DFT results

PBE run on Au (Fm-3m) finished: bulk modulus B = 142 GPa [expt.: bulk modulus 165 GPa]
PBEsol run on Hf2TiZrN4 (I-4m2, no. 119) (remark: without LO-TO splitting) finished: ω_max(Γ) = 561 1/cm
PBEsol run on ScAlN2 (R-3m, no. 166) finished: bulk modulus B = 233 GPa
PBEsol run on TiNbC (P3m1, no. 156) finished: enthalpy of formation = -0.6 eV per atom
r²SCAN run on VWCN (R3m, no. 160) finished: mean atomic volume = 10 Å³ per atom
HSE06@PBE run on greenockite (CdS), at 2 gigapascals finished: calculated direct gap E_g,dir = 2.191 eV [expt.: CdS (wurtzite, P63mc) at ambient pressure: band gap 2.42 eV (at Γ)]
r²SCAN run on B2 CuSc (Pm-3m, no. 221) finished: bulk modulus B = 96 GPa
PET-OMAD-S (machine-learned potential) run on β-NiAl, at 5 gigapascals finished: bulk modulus B = 178 GPa [expt.: NiAl (Pm-3m) at ambient pressure: bulk modulus 158 GPa]